Computed values

According to DFT-r2SCAN, gamma-germanium(IV) nitride in Fd3̄m, no. 227 has a V/N of 9.9 Å³/atom.
According to DFT-HSE06, monoclinic Mg₃HfZrTiN₆ in C2, no. 5 (remark: doubtful: it includes the strain energy of another functional's geometry) has an energy of mixing ΔE_mix (reference states: Mg₃HfTi₂N₆ and Mg₃HfZr₂N₆, both in space group C2/m) of 11.54 meV atom⁻¹.
According to DFT-PBEsol, rhombohedral MgBeZn₂Te₄ in R3m, no. 160 (under biaxial strain of -0.8% in the (101̄0) plane) has a V/N of 27.4 Å³/atom.
According to DFT-HSE06, Al4P3N in Pm-3m has an average DOS within approximately ±0.4 eV of the Fermi level of 0.188 states/eV per atom, an isotropic shear modulus μ (Hill approximation) of 83.36 GPa, an E_Hill of 206.8 GPa, a highest zone-center phonon frequency of the computed cell of 406.7 1/cm, a Voigt-Reuss-Hill Poisson ratio ν_VRH of 0.241 and a longitudinal wave speed cL in a polycrystal of 8.813 km/s.
At the MACE-MPA-0+D3(BJ) (machine-learned potential) level, trigonal K₂NaTa₃O₉ in P3̄m1, no. 164 shows a c44 of 136.2 GPa, a Voigt-Reuss-Hill Poisson ratio ν_VRH of 0.249, a longitudinal wave speed cL in a polycrystal of 6.980 km/s, an aggregate shear-wave velocity VS of 4.035 km/s and a Debye temperature ΘD from the average sound velocity of 570.9 K.
At the DFT (LDA) level, β-indium monoselenide (uniaxial [112̄0] strain of -1%) shows a V/N of 28.3 Å³/atom.
According to DFT-r2SCAN, monoclinic BaSrAg₂S₂Se in Cm, no. 8 has a smallest first-neighbour distance of selenium of 2.687 Å and a distance from Se to its farthest first-shell neighbor of 3.241 Å.
According to DFT-r2SCAN, triclinic ordered AgAlSeTe₀.₅S₀.₅ in P1, no. 1 has a cell length a of 5.926 Å, a b-axis lattice constant of 6.150 Å, a lattice parameter c of 6.883 Å, a mass per unit volume of 4.862 g cm⁻³, an average nearest-neighbor distance of 2.421 Å and a smallest first-neighbour distance of sulfur of 2.276 Å.
According to MACE-MPA-0 (machine-learned potential), D022 VPd₃ in I4/mmm, no. 139 ((001) plane strained biaxially by +2%, remaining dimensions unchanged) has an E_strained − E_unstrained of 12.98 meV atom⁻¹ and a mean in-plane stress (negative in compression) of 6.586 GPa.
At the PET-OMAD-S (machine-learned potential) level, tetragonal SrTiPt₂Ga in I4̄m2, no. 119 (remark: without LO-TO splitting) shows an ω_max(Γ) of 247 1/cm.
According to DFT-r2SCAN, HfReSi in P-62m (on the lattice of TaReSi) has a phonon-limited in-plane resistivity ρab at 300 K of 65.42 uOhm cm, a c-axis resistivity due to electron-phonon scattering at 300 K of 19.88 uOhm cm, a λ of 0.194 and an electron MFP at 300 K of 9.915 nm.
According to DFT-HSE06, monoclinic RbKAuP in P2₁/m, no. 11 has a calculated min. direct gap of 1.482 eV.
At the HSEsol+SOC level, Zn2Pb2Bi3As in C2 shows an average DOS within approximately ±0.2 eV of the Fermi level of 0.134 states/eV per atom.
According to DFT-PBEsol, cubic Ba₃MgO in Pm3̄m, no. 221 ((001) plane strained biaxially by +2%, remaining dimensions unchanged) has an average DOS within approximately ±0.2 eV of the Fermi level of 1.010 states/eV per atom, an E_strained − E_unstrained of 4.613 meV atom⁻¹ and a mean in-plane stress (negative in compression) of 1.089 GPa.
At the DFT-HSE06 level, triclinic Ag₂HgSnS₂TeSe in P1, no. 1 shows a hole eff. mass (directional harmonic avg.) of 0.231 mₑ and an energy of mixing ΔE_mix (reference states: Ag₂HgSnS₂Se₂ and Ag₂HgSnS₂Te₂, both in space group C2) of 2.864 meV atom⁻¹.
According to WC, trigonal Rb₂KCl₃ in P3̄m1, no. 164 has a ΔEf of -1.99 eV per atom.
At the DFT-HSE06 level, orthorhombic YSeO in Cmce, no. 64 shows a calculated electronic band gap of 0.94 eV.
At the rVV10 level, monoclinic Nb₁₀CoRh in C2/m, no. 12 shows a calculated electronic band gap of 0.00 eV.
At the DFT-r2SCAN level, half-Heusler yttrium platinum antimonide (uniaxial [111] strain of -1.5%) shows a V/N of 23.6 Å³/atom. Experiment gives unstrained YPtSb (F-43m) a volume of 23.05 Å³/atom (diffraction).
At the DFT-r2SCAN level, Ga4InSb5 in Imm2 shows a V/N of 30.0 Å³/atom.
At the DFT-PBEsol level, hexagonal potassium lanthanum sulfide in P6₃/mmc, no. 194 shows a hole eff. mass (directional harmonic avg.) of 1.508 mₑ, an isotropic shear modulus μ (Hill approximation) of 22.59 GPa, an E_Hill of 56.99 GPa, a c11 of 81.31 GPa and a c12 of 27.96 GPa.
At the DFT-r2SCAN level, tetragonal Ni₂CuAl in P4/mmm, no. 123 shows a basal-plane ρλ of 23.11 10⁻¹⁶ Ω m² and a (ρλ)_c of 12.56 10⁻¹⁶ Ω m².
At the PET-OMat-S+D3(BJ) (machine-learned potential) level, SrThBr6 in R-3 (+1% biaxial strain in the (0001) plane) shows a V/N of 36.6 Å³/atom.
At the rMS-RPBEl level, cubic W₆AlSi in Pm3̄, no. 200 shows a V/N of 15.1 Å³/atom.